Volume: theory against experiment

### Pd17Se15 (Pm-3m)
| source | value | notes |
|---|---|---|
| expt. | 18.64 Å³/atom | diffraction |
| r2SCAN | 19.12 Å³/atom | calculated |
| LDA | 18.05 Å³/atom | calculated |

### MgCu2-type CaAl2
| source | value | notes |
|---|---|---|
| expt. | 21.49 Å³/atom | diffraction |
| PET-MAD-S 1.6 (machine-learned potential) | 21.3 Å³/atom | calculated |
| r2SCAN+SOC | 21.17 Å³/atom | calculated |
| LDA | 20.1 Å³/atom | calculated |
| vdW-DF-C09 | 20.97 Å³/atom | calculated |
| PBE | 21.45 Å³/atom | calculated |

### tetragonal BaGd2Mn2O7 (P42/mnm)
| source | value | notes |
|---|---|---|
| expt. | 13.17 Å³/atom | diffraction |
| r2SCAN+U | 12.86 Å³/atom | calculated |
| r2SCAN | 12.75 Å³/atom | calculated |

### C12H6O4·2H2O (P-1)
| source | value | notes |
|---|---|---|
| expt. | 10.78 Å³/atom | 293 K, diffraction |
| r2SCAN+rVV10 | 9.64 Å³/atom | calculated |